Computed values

DFT (r2SCAN) run on PtSnO4 (space group Pmn21) finished: highest principal lattice thermal conductivity (LTC) at 300 K from an r2SCAN phonon BTE calculation = 51.68 W/m·K
DFT (r2SCAN) run on SnMg2As2Se (space group I-4m2), temperature: 300 finished: highest principal lattice thermal conductivity (LTC) at 300 K from an r2SCAN phonon BTE calculation = 17.25 W/m·K, lattice contribution to the thermal conductivity at 300 K (directional average, single isotope per element, r2SCAN + BTE) = 15.15 W/m·K, fractional four-phonon contribution to the inverse lifetime of heat-carrying phonons at 300 K from Boltzmann transport theory at the r2SCAN level = 11.9 %, thermal-conductivity-weighted median phonon mean free path at 300 K from r2SCAN BTE calculations = 113.2 nm, a-axis lattice thermal conductivity at 300 K (r2SCAN, phonon BTE) = 17.25 W/m·K, b-axis κ_l at T = 300 K obtained by solving the BTE with the r²SCAN functional = 17.25 W/m·K
DFT (r2SCAN) run on Bi2SnMg4Ca (space group R-3m), temperature: 300 finished: highest principal lattice thermal conductivity (LTC) at 300 K from an r2SCAN phonon BTE calculation = 4.87 W/m·K, lattice contribution to the thermal conductivity at 300 K (directional average, single isotope per element, r2SCAN + BTE) = 4.65 W/m·K, fractional four-phonon contribution to the inverse lifetime of heat-carrying phonons at 300 K from Boltzmann transport theory at the r2SCAN level = 9.3 %, thermal-conductivity-weighted median phonon mean free path at 300 K from r2SCAN BTE calculations = 49.4 nm, a-axis lattice thermal conductivity at 300 K (r2SCAN, phonon BTE) = 4.87 W/m·K, b-axis κ_l at T = 300 K obtained by solving the BTE with the r²SCAN functional = 4.87 W/m·K
r2SCAN+rVV10 run on Pt7I8Br6 (space group Cmce), temperature: 300 finished: highest principal lattice thermal conductivity (LTC) at 300 K from an r2SCAN phonon BTE calculation = 0.40 W/m·K, lattice contribution to the thermal conductivity at 300 K (directional average, single isotope per element, r2SCAN + BTE) = 0.37 W/m·K, fractional four-phonon contribution to the inverse lifetime of heat-carrying phonons at 300 K from Boltzmann transport theory at the r2SCAN level = 8.2 %, thermal-conductivity-weighted median phonon mean free path at 300 K from r2SCAN BTE calculations = 24.7 nm, b-axis κ_l at T = 300 K obtained by solving the BTE with the r²SCAN functional = 0.33 W/m·K, κ_ph ∥ c (300 K, BTE, r2SCAN) = 0.40 W/m·K
DFT (r2SCAN) run on InZn2RbO4 (space group R-3m), temperature: 300 finished: highest principal lattice thermal conductivity (LTC) at 300 K from an r2SCAN phonon BTE calculation = 13.34 W/m·K, lattice contribution to the thermal conductivity at 300 K (directional average, single isotope per element, r2SCAN + BTE) = 11.91 W/m·K, fractional four-phonon contribution to the inverse lifetime of heat-carrying phonons at 300 K from Boltzmann transport theory at the r2SCAN level = 7.6 %, thermal-conductivity-weighted median phonon mean free path at 300 K from r2SCAN BTE calculations = 44.0 nm, a-axis lattice thermal conductivity at 300 K (r2SCAN, phonon BTE) = 13.34 W/m·K, b-axis κ_l at T = 300 K obtained by solving the BTE with the r²SCAN functional = 13.34 W/m·K
DFT (r2SCAN) run on rhombohedral MoLu6O12, temperature: 300 finished: highest principal lattice thermal conductivity (LTC) at 300 K from an r2SCAN phonon BTE calculation = 3.63 W/m·K, lattice contribution to the thermal conductivity at 300 K (directional average, single isotope per element, r2SCAN + BTE) = 3.06 W/m·K, fractional four-phonon contribution to the inverse lifetime of heat-carrying phonons at 300 K from Boltzmann transport theory at the r2SCAN level = 19.6 %, thermal-conductivity-weighted median phonon mean free path at 300 K from r2SCAN BTE calculations = 33.2 nm, a-axis lattice thermal conductivity at 300 K (r2SCAN, phonon BTE) = 2.77 W/m·K, b-axis κ_l at T = 300 K obtained by solving the BTE with the r²SCAN functional = 2.77 W/m·K
r2SCAN+rVV10 run on Be5Se4S (space group R3m), temperature: 300 finished: highest principal lattice thermal conductivity (LTC) at 300 K from an r2SCAN phonon BTE calculation = 74.62 W/m·K, lattice contribution to the thermal conductivity at 300 K (directional average, single isotope per element, r2SCAN + BTE) = 101.94 W/m·K, fractional four-phonon contribution to the inverse lifetime of heat-carrying phonons at 300 K from Boltzmann transport theory at the r2SCAN level = 6.3 %, thermal-conductivity-weighted median phonon mean free path at 300 K from r2SCAN BTE calculations = 125.4 nm, a-axis lattice thermal conductivity at 300 K (r2SCAN, phonon BTE) = 74.62 W/m·K, b-axis κ_l at T = 300 K obtained by solving the BTE with the r²SCAN functional = 74.62 W/m·K
DFT (r2SCAN) run on CdCu2GeSe2S2 (space group C2) finished: highest principal lattice thermal conductivity (LTC) at 300 K from an r2SCAN phonon BTE calculation = 3.89 W/m·K
r2SCAN+rVV10 run on ordered Cd0.5Zn0.5Se (space group I-42d), temperature: 300 finished: highest principal lattice thermal conductivity (LTC) at 300 K from an r2SCAN phonon BTE calculation = 5.77 W/m·K, lattice contribution to the thermal conductivity at 300 K (directional average, single isotope per element, r2SCAN + BTE) = 5.67 W/m·K, fractional four-phonon contribution to the inverse lifetime of heat-carrying phonons at 300 K from Boltzmann transport theory at the r2SCAN level = 18.4 %, thermal-conductivity-weighted median phonon mean free path at 300 K from r2SCAN BTE calculations = 142.5 nm, a-axis lattice thermal conductivity at 300 K (r2SCAN, phonon BTE) = 5.77 W/m·K, b-axis κ_l at T = 300 K obtained by solving the BTE with the r²SCAN functional = 5.77 W/m·K
r2SCAN+rVV10 run on VMgS2 (space group R-3m), temperature: 300 (remark: without scattering by spins) finished: highest principal lattice thermal conductivity (LTC) at 300 K from an r2SCAN phonon BTE calculation = 12.42 W/m·K, lattice contribution to the thermal conductivity at 300 K (directional average, single isotope per element, r2SCAN + BTE) = 12.68 W/m·K, a-axis lattice thermal conductivity at 300 K (r2SCAN, phonon BTE) = 12.42 W/m·K, b-axis κ_l at T = 300 K obtained by solving the BTE with the r²SCAN functional = 12.42 W/m·K, κ_ph ∥ c (300 K, BTE, r2SCAN) = 12.24 W/m·K
DFT (r2SCAN) run on aluminum antimonate (space group I4_1md), temperature: 300 finished: highest principal lattice thermal conductivity (LTC) at 300 K from an r2SCAN phonon BTE calculation = 31.19 W/m·K, lattice contribution to the thermal conductivity at 300 K (directional average, single isotope per element, r2SCAN + BTE) = 28.77 W/m·K, fractional four-phonon contribution to the inverse lifetime of heat-carrying phonons at 300 K from Boltzmann transport theory at the r2SCAN level = 1.9 %, thermal-conductivity-weighted median phonon mean free path at 300 K from r2SCAN BTE calculations = 81.3 nm, a-axis lattice thermal conductivity at 300 K (r2SCAN, phonon BTE) = 27.24 W/m·K, b-axis κ_l at T = 300 K obtained by solving the BTE with the r²SCAN functional = 27.24 W/m·K
DFT (r2SCAN) run on δ-strontium metasilicate finished: highest principal lattice thermal conductivity (LTC) at 300 K from an r2SCAN phonon BTE calculation = 3.14 W/m·K
r2SCAN+rVV10 run on antifluorite magnesium stannide, temperature: 300 finished: highest principal lattice thermal conductivity (LTC) at 300 K from an r2SCAN phonon BTE calculation = 8.63 W/m·K, lattice contribution to the thermal conductivity at 300 K (directional average, single isotope per element, r2SCAN + BTE) = 9.19 W/m·K, r2SCAN+rVV10 four-phonon scattering fraction for heat-carrying modes at 300 K = 7.0 %, thermal-conductivity-weighted median phonon mean free path at 300 K from r2SCAN BTE calculations = 34.3 nm, a-axis lattice thermal conductivity at 300 K (r2SCAN, phonon BTE) = 8.63 W/m·K, b-axis κ_l at T = 300 K obtained by solving the BTE with the r²SCAN functional = 8.63 W/m·K; vs measured: thermal conductivity = 9.2 W/(m K) (antifluorite, 300 K)
DFT (r2SCAN) run on VTiO3 (space group R3c), temperature: 300 (remark: without scattering by spins) finished: highest principal lattice thermal conductivity (LTC) at 300 K from an r2SCAN phonon BTE calculation = 19.05 W/m·K, lattice contribution to the thermal conductivity at 300 K (directional average, single isotope per element, r2SCAN + BTE) = 16.34 W/m·K, a-axis lattice thermal conductivity at 300 K (r2SCAN, phonon BTE) = 14.86 W/m·K, b-axis κ_l at T = 300 K obtained by solving the BTE with the r²SCAN functional = 14.86 W/m·K, κ_ph ∥ c (300 K, BTE, r2SCAN) = 19.05 W/m·K
r2SCAN+rVV10 run on ZnAg2GeTe4 (space group I-4), temperature: 300 finished: highest principal lattice thermal conductivity (LTC) at 300 K from an r2SCAN phonon BTE calculation = 1.20 W/m·K, lattice contribution to the thermal conductivity at 300 K (directional average, single isotope per element, r2SCAN + BTE) = 1.19 W/m·K, fractional four-phonon contribution to the inverse lifetime of heat-carrying phonons at 300 K from Boltzmann transport theory at the r2SCAN level = 27.2 %, thermal-conductivity-weighted median phonon mean free path at 300 K from r2SCAN BTE calculations = 40.5 nm, a-axis lattice thermal conductivity at 300 K (r2SCAN, phonon BTE) = 1.20 W/m·K, b-axis κ_l at T = 300 K obtained by solving the BTE with the r²SCAN functional = 1.20 W/m·K
r2SCAN+rVV10 run on DyCsS2 (space group R-3m) finished: highest principal lattice thermal conductivity (LTC) at 300 K from an r2SCAN phonon BTE calculation = 4.59 W/m·K
DFT (r2SCAN) run on Y2Sc2Te3Se2S2 (space group P-1), temperature: 300 finished: highest principal lattice thermal conductivity (LTC) at 300 K from an r2SCAN phonon BTE calculation = 2.58 W/m·K, lattice contribution to the thermal conductivity at 300 K (directional average, single isotope per element, r2SCAN + BTE) = 2.00 W/m·K, fractional four-phonon contribution to the inverse lifetime of heat-carrying phonons at 300 K from Boltzmann transport theory at the r2SCAN level = 11.0 %, thermal-conductivity-weighted median phonon mean free path at 300 K from r2SCAN BTE calculations = 11.1 nm, a-axis lattice thermal conductivity at 300 K (r2SCAN, phonon BTE) = 2.45 W/m·K, b-axis κ_l at T = 300 K obtained by solving the BTE with the r²SCAN functional = 2.35 W/m·K
DFT (r2SCAN) run on hexagonal perovskite rubidium magnesium hydride (space group P6_3/mmc), temperature: 300 finished: highest principal lattice thermal conductivity (LTC) at 300 K from an r2SCAN phonon BTE calculation = 7.06 W/m·K, lattice contribution to the thermal conductivity at 300 K (directional average, single isotope per element, r2SCAN + BTE) = 7.19 W/m·K, fractional four-phonon contribution to the inverse lifetime of heat-carrying phonons at 300 K from Boltzmann transport theory at the r2SCAN level = 5.0 %, thermal-conductivity-weighted median phonon mean free path at 300 K from r2SCAN BTE calculations = 90.9 nm, a-axis lattice thermal conductivity at 300 K (r2SCAN, phonon BTE) = 6.72 W/m·K, b-axis κ_l at T = 300 K obtained by solving the BTE with the r²SCAN functional = 6.72 W/m·K
r2SCAN+rVV10 run on InK2RbAs2 (space group Cmce) finished: highest principal lattice thermal conductivity (LTC) at 300 K from an r2SCAN phonon BTE calculation = 1.00 W/m·K
DFT (r2SCAN) run on Cs4GaAlBi4 (space group P21/m), temperature: 300 finished: highest principal lattice thermal conductivity (LTC) at 300 K from an r2SCAN phonon BTE calculation = 0.41 W/m·K, lattice contribution to the thermal conductivity at 300 K (directional average, single isotope per element, r2SCAN + BTE) = 0.32 W/m·K, fractional four-phonon contribution to the inverse lifetime of heat-carrying phonons at 300 K from Boltzmann transport theory at the r2SCAN level = 12.9 %, thermal-conductivity-weighted median phonon mean free path at 300 K from r2SCAN BTE calculations = 19.7 nm, a-axis lattice thermal conductivity at 300 K (r2SCAN, phonon BTE) = 0.24 W/m·K, b-axis κ_l at T = 300 K obtained by solving the BTE with the r²SCAN functional = 0.31 W/m·K
DFT (r2SCAN) run on Be2As2O7 (space group Pmn2_1), temperature: 300 finished: highest principal lattice thermal conductivity (LTC) at 300 K from an r2SCAN phonon BTE calculation = 12.88 W/m·K, lattice contribution to the thermal conductivity at 300 K (directional average, single isotope per element, r2SCAN + BTE) = 9.80 W/m·K, fractional four-phonon contribution to the inverse lifetime of heat-carrying phonons at 300 K from Boltzmann transport theory at the r2SCAN level = 18.1 %, thermal-conductivity-weighted median phonon mean free path at 300 K from r2SCAN BTE calculations = 99.5 nm, a-axis lattice thermal conductivity at 300 K (r2SCAN, phonon BTE) = 7.61 W/m·K, b-axis κ_l at T = 300 K obtained by solving the BTE with the r²SCAN functional = 8.85 W/m·K
DFT (r2SCAN) run on BaGeSi (space group Pnma), temperature: 300 finished: highest principal lattice thermal conductivity (LTC) at 300 K from an r2SCAN phonon BTE calculation = 1.20 W/m·K, lattice contribution to the thermal conductivity at 300 K (directional average, single isotope per element, r2SCAN + BTE) = 1.12 W/m·K, fractional four-phonon contribution to the inverse lifetime of heat-carrying phonons at 300 K from Boltzmann transport theory at the r2SCAN level = 9.4 %, thermal-conductivity-weighted median phonon mean free path at 300 K from r2SCAN BTE calculations = 21.4 nm, a-axis lattice thermal conductivity at 300 K (r2SCAN, phonon BTE) = 1.02 W/m·K, b-axis κ_l at T = 300 K obtained by solving the BTE with the r²SCAN functional = 1.20 W/m·K
DFT (r2SCAN) run on Cu2SiTe3 (space group Cc), temperature: 300 finished: highest principal lattice thermal conductivity (LTC) at 300 K from an r2SCAN phonon BTE calculation = 6.72 W/m·K, lattice contribution to the thermal conductivity at 300 K (directional average, single isotope per element, r2SCAN + BTE) = 6.48 W/m·K, fractional four-phonon contribution to the inverse lifetime of heat-carrying phonons at 300 K from Boltzmann transport theory at the r2SCAN level = 11.8 %, thermal-conductivity-weighted median phonon mean free path at 300 K from r2SCAN BTE calculations = 126.2 nm, a-axis lattice thermal conductivity at 300 K (r2SCAN, phonon BTE) = 6.69 W/m·K, b-axis κ_l at T = 300 K obtained by solving the BTE with the r²SCAN functional = 6.25 W/m·K
DFT (r2SCAN) run on Sn3ZrO8 (space group P2/c) finished: highest principal lattice thermal conductivity (LTC) at 300 K from an r2SCAN phonon BTE calculation = 17.06 W/m·K, r2SCAN lattice thermal conductivity to linear CTE ratio κ_L/α at 300 K = 4.35 MW/m
DFT (r2SCAN) run on SnZrO4 (space group Cmmm), temperature: 300 finished: highest principal lattice thermal conductivity (LTC) at 300 K from an r2SCAN phonon BTE calculation = 39.45 W/m·K, lattice contribution to the thermal conductivity at 300 K (directional average, single isotope per element, r2SCAN + BTE) = 30.37 W/m·K, fractional four-phonon contribution to the inverse lifetime of heat-carrying phonons at 300 K from Boltzmann transport theory at the r2SCAN level = 3.6 %, thermal-conductivity-weighted median phonon mean free path at 300 K from r2SCAN BTE calculations = 63.9 nm, a-axis lattice thermal conductivity at 300 K (r2SCAN, phonon BTE) = 25.38 W/m·K, b-axis κ_l at T = 300 K obtained by solving the BTE with the r²SCAN functional = 23.72 W/m·K
r2SCAN+rVV10 run on In3CsSb2Te2 (space group I-4m2), temperature: 300 finished: highest principal lattice thermal conductivity (LTC) at 300 K from an r2SCAN phonon BTE calculation = 2.09 W/m·K, lattice contribution to the thermal conductivity at 300 K (directional average, single isotope per element, r2SCAN + BTE) = 1.66 W/m·K, fractional four-phonon contribution to the inverse lifetime of heat-carrying phonons at 300 K from Boltzmann transport theory at the r2SCAN level = 20.0 %, thermal-conductivity-weighted median phonon mean free path at 300 K from r2SCAN BTE calculations = 16.4 nm, a-axis lattice thermal conductivity at 300 K (r2SCAN, phonon BTE) = 2.09 W/m·K, b-axis κ_l at T = 300 K obtained by solving the BTE with the r²SCAN functional = 2.09 W/m·K
DFT (r2SCAN) run on YLa3O6 (space group R-3) finished: highest principal lattice thermal conductivity (LTC) at 300 K from an r2SCAN phonon BTE calculation = 7.62 W/m·K
DFT (r2SCAN) run on GaGe2Si4As (space group Pmm2), temperature: 300 finished: highest principal lattice thermal conductivity (LTC) at 300 K from an r2SCAN phonon BTE calculation = 58.76 W/m·K, lattice contribution to the thermal conductivity at 300 K (directional average, single isotope per element, r2SCAN + BTE) = 54.28 W/m·K, fractional four-phonon contribution to the inverse lifetime of heat-carrying phonons at 300 K from Boltzmann transport theory at the r2SCAN level = 6.8 %, thermal-conductivity-weighted median phonon mean free path at 300 K from r2SCAN BTE calculations = 306.3 nm, a-axis lattice thermal conductivity at 300 K (r2SCAN, phonon BTE) = 58.76 W/m·K, b-axis κ_l at T = 300 K obtained by solving the BTE with the r²SCAN functional = 51.40 W/m·K
DFT (r2SCAN) run on AlLaBaGeO6 (space group F-43m), temperature: 300 finished: highest principal lattice thermal conductivity (LTC) at 300 K from an r2SCAN phonon BTE calculation = 3.53 W/m·K, lattice contribution to the thermal conductivity at 300 K (directional average, single isotope per element, r2SCAN + BTE) = 3.54 W/m·K, fractional four-phonon contribution to the inverse lifetime of heat-carrying phonons at 300 K from Boltzmann transport theory at the r2SCAN level = 20.1 %, thermal-conductivity-weighted median phonon mean free path at 300 K from r2SCAN BTE calculations = 4.8 nm, a-axis lattice thermal conductivity at 300 K (r2SCAN, phonon BTE) = 3.53 W/m·K, b-axis κ_l at T = 300 K obtained by solving the BTE with the r²SCAN functional = 3.53 W/m·K
DFT (r2SCAN) run on trirutile Al2TeO6, temperature: 300, grain: 20 finished: highest principal lattice thermal conductivity (LTC) at 300 K from an r2SCAN phonon BTE calculation = 36.09 W/m·K, lattice contribution to the thermal conductivity at 300 K (directional average, single isotope per element, r2SCAN + BTE) = 33.90 W/m·K, fractional four-phonon contribution to the inverse lifetime of heat-carrying phonons at 300 K from Boltzmann transport theory at the r2SCAN level = 1.8 %, thermal-conductivity-weighted median phonon mean free path at 300 K from r2SCAN BTE calculations = 97.4 nm, a-axis lattice thermal conductivity at 300 K (r2SCAN, phonon BTE) = 31.03 W/m·K, b-axis κ_l at T = 300 K obtained by solving the BTE with the r²SCAN functional = 31.03 W/m·K
DFT (r2SCAN) run on zincblende zinc sulfide, temperature: 300, grain: 20 finished: highest principal lattice thermal conductivity (LTC) at 300 K from an r2SCAN phonon BTE calculation = 36.13 W/m·K, lattice contribution to the thermal conductivity at 300 K (directional average, single isotope per element, r2SCAN + BTE) = 40.72 W/m·K, fractional four-phonon contribution to the inverse lifetime of heat-carrying phonons at 300 K from Boltzmann transport theory at the r2SCAN level = 18.0 %, thermal-conductivity-weighted median phonon mean free path at 300 K from r2SCAN BTE calculations = 291.4 nm, a-axis lattice thermal conductivity at 300 K (r2SCAN, phonon BTE) = 36.13 W/m·K, b-axis κ_l at T = 300 K obtained by solving the BTE with the r²SCAN functional = 36.13 W/m·K; vs measured: thermal conductivity = 27 W/(m K) (300 K)
r2SCAN+rVV10 run on ZnSb2 (space group P41212), temperature: 300 finished: highest principal lattice thermal conductivity (LTC) at 300 K from an r2SCAN phonon BTE calculation = 6.90 W/m·K, lattice contribution to the thermal conductivity at 300 K (directional average, single isotope per element, r2SCAN + BTE) = 6.37 W/m·K, fractional four-phonon contribution to the inverse lifetime of heat-carrying phonons at 300 K from Boltzmann transport theory at the r2SCAN level = 9.1 %, thermal-conductivity-weighted median phonon mean free path at 300 K from r2SCAN BTE calculations = 189.2 nm, a-axis lattice thermal conductivity at 300 K (r2SCAN, phonon BTE) = 6.90 W/m·K, b-axis κ_l at T = 300 K obtained by solving the BTE with the r²SCAN functional = 6.90 W/m·K